Calculated properties

## PdV2N (R-3m, no. 166)
HSE12+SOC results
D(E) averaged from about 0.2 eV below to about 0.2 eV above E_F: 0.552 states/eV per atom
mean Fermi speed: 4.941 10⁵ m/s

## Al5NP4 (I-4, no. 82)
HSE06 hybrid DFT results
computed direct band gap: 2.235 eV

## BaSrAg2P2 (P-3m1), -3.6% biaxial strain in the (0001) plane, other dimensions held
M05-2X results
computed direct band gap: 3.012 eV

## CuCaAs (P63/mmc, no. 194)
MS0 results
D(E) averaged from about 0.2 eV below to about 0.2 eV above E_F: 0.116 states/eV per atom

## CuAg2Nb (P4/mmm, no. 123), keeping the NbRu2Cu lattice
r2SCAN meta-GGA results
computed band gap: 0.00 eV

## Sn2HfGeO8 (P2/m, no. 10)
HSE06 hybrid DFT results
computed direct band gap: 3.481 eV

## Ir2Ru4MoW (Amm2, no. 38)
PET-OMAD-S (machine-learned potential) results
mean atomic volume: 14.0 Å³/atom

## TaWTe4 (R3m, no. 160)
rVV10 results
formation energy per atom: -0.10 eV atom⁻¹

## Ga3InSb2As2 (R3m, no. 160)
PET-MAD-S 1.6 (machine-learned potential) results
frequency of the lowest Γ-point optical mode (negative values denote imaginary frequencies): 39.32 1/cm
average lattice thermal conductivity at 300 K: 15.67 W/mK
κ_lat ⊥ c at 300 K: 17.14 W/mK
lattice thermal conductivity κ_L along c at 300 K: 12.73 W/mK
isotropic average of the lattice thermal conductivity tensor at 300 K in the absence of isotopic disorder: 15.86 W/mK

## HgAsAlSeTe3 (P1)
rev-vdW-DF2 results
Debye temperature from elastic constants: 143.3 K

## Sc3LaS4 (Pm-3m, no. 221), +0.75% (001) biaxial strain
HSE06 hybrid DFT results
mean atomic volume: 20.1 Å³/atom

## CuC2N3 (Cmcm, no. 63), -1% (001) biaxial strain
HSE06+D3 results
remark: doubtful: two programs disagree under rVV10
unit cell dimension c: 15.67 angstrom
lab value: CuC2N3 (Cmcm): a = 3.563, b = 6.111, c = 15.259 Å (293 K, powder X-ray diffraction, on the paper's own axes)

## Zr2N (I41/amd, no. 141)
HSE06 hybrid DFT results
frequency of the lowest Γ-point optical mode (negative values denote imaginary frequencies): 165.0 1/cm

## HfCaSb2 (R3m, no. 160), keeping the CaTiSb2 lattice
DFT (PBEsol) results
D(E) averaged from about 0.2 eV below to about 0.2 eV above E_F: 0.281 states/eV per atom
mean Fermi speed: 6.208 10⁵ m/s

## Al3InSb4 (P-43m)
r2SCAN meta-GGA results
maximum zone-centre phonon frequency ω_max of the modelled cell: 324.4 1/cm
formation energy referenced to the F-43m phases of InSb and AlSb: 7.249 meV per atom

## Bi2RbKS4 (C2, no. 5)
HSE06 hybrid DFT results
computed band gap: 2.43 eV

## InAgMg2Ba (I4mm, no. 107)
DFT (PBEsol) results
D(E) averaged from about 0.2 eV below to about 0.2 eV above E_F: 0.779 states/eV per atom
VRH shear modulus G: 11.85 GPa
VRH-averaged elastic modulus E: 32.26 GPa
second-order elastic constant C11: 44.12 GPa
second-order elastic constant C12: 33.83 GPa
second-order elastic constant C13: 35.47 GPa

## RuW (R3, no. 146)
optB88-vdW results
D(E) averaged from about 0.2 eV below to about 0.2 eV above E_F: 0.956 states/eV per atom

## PdNiMg2 (Fm-3m, no. 225)
revTPSS results
mean atomic volume: 14.7 Å³/atom

## chalcopyrite InLiTe2
HSE06 hybrid DFT results
computed direct band gap: 2.261 eV
lab value: band gap = 1.46 eV (chalcopyrite)

## TaAlPbSrO6 (F-43m, no. 216)
r2SCAN meta-GGA results
mean atomic volume: 12.0 Å³/atom

## FrRbAg2Te2 (P-3m1)
r2SCAN meta-GGA results
computed band gap: 0.83 eV

## Ba3NF3 (P21/m, no. 11)
HISS+SOC results
computed direct band gap: 2.990 eV

## TiHfZn2O6 (R3, no. 146)
HSE06 hybrid DFT results
ρ: 6.930 g/cm³
mean nearest-neighbour (NN) spacing: 1.957 angstrom
unit-cell parameter a: 5.186 angstrom
unit cell dimension c: 13.99 angstrom
Hf-site bond length averaged over the 6 nearest neighbours: 2.090 angstrom

## CaBaH2O2At2 (Cm, no. 8)
r2SCAN meta-GGA results
conduction-band effective mass: 0.28 m_0

## Hf4CB3 (P4/mmm)
DFT-LDA results
D(E) averaged from about 0.2 eV below to about 0.2 eV above E_F: 0.406 states/eV per atom

## TiAg4Te4 (I-42m, no. 121)
r2SCAN meta-GGA results
formation energy per atom: -0.33 eV atom⁻¹

## ScBSe3 (R-3c)
PET-MAD-S 1.6 (machine-learned potential) results
remark: without LO-TO splitting
ω_max(Γ): 718 1/cm

## Ag3Cu2Mg3 (P-62m, no. 189)
OFR2 results
computed band gap: 0.00 eV

## HfAg2As2 (P-3m1, no. 164)
r2SCAN meta-GGA results
D(E) averaged from about 0.2 eV below to about 0.2 eV above E_F: 0.083 states/eV per atom

## Y2BaO2 (I4/mmm, no. 139)
LAK results
formation energy per atom: -2.56 eV atom⁻¹

## CuCdLa2Si2 (P-6m2, no. 187)
HSE06 hybrid DFT results
B_0: 74 GPa